Formula	Symmetry	System	Functional	Remark	Result	experimental value
C8O4Se2	Pnnm, orthorhombic	-	r2SCAN+D3(BJ)	-	lattice parameter along the a axis 4.035 Å; lattice parameter b 8.895 Å; length of lattice vector c 11.56 Å; mass density 2.545 g/cm^3; mean nearest-neighbor separation 1.347 Å	a = 4.155, b = 8.943, c = 11.601 Å (crystal structure determination, on the paper's own axes)
Al3BN4	P-6m2	-	r2SCAN	-	cell volume per atom 9.0 A^3/atom	-
rhombohedral double perovskite Ba2BiTaO6	-	-	LDA	doubtful	hole effective mass (harmonic mean over directions) 0.411 mₑ	-
CdHgZn2Te2Se2	P1, triclinic	-	PBEsol	-	electron effective mass 0.04 mₑ	-
CaAlNO	Pca21	-	HSE06	-	mass density 3.057 g/cm^3; mean nearest-neighbor separation 1.970 Å; lattice parameter along the a axis 5.804 Å; lattice parameter b 7.054 Å; length of lattice vector c 5.152 Å; mean Al-site bond distance (CN = 4) 1.862 Å	-
In2S	P63/mmc	-	LDA	-	cell volume per atom 24.2 A^3/atom	-
AgTe2O5	C2/c, monoclinic	-	r2SCAN+D3(BJ)	-	cell volume per atom 14.9 A^3/atom	-
Y3GaO6	Cmc21, orthorhombic	-	PBEsol	-	median energy of optical transitions 8.918 eV	-
orthorhombic perovskite magnesium metatitanate	-	-	GW (G0W0@HSE06)	-	median energy of optical transitions 8.271 eV	-
TaMoSi2C4	P3m1, trigonal	at 2 GPa	SevenNet-0 (machine-learned potential)	-	cell volume per atom 11.9 A^3/atom	-
Au4AgCuAl2	R-3m, rhombohedral	-	MACE-MPA-0 (machine-learned potential)	-	heat of formation -0.23 eV per atom	-
SnGe4SiN8	I-4, tetragonal	-	HSE06	-	calculated Eg (direct) 3.311 eV	-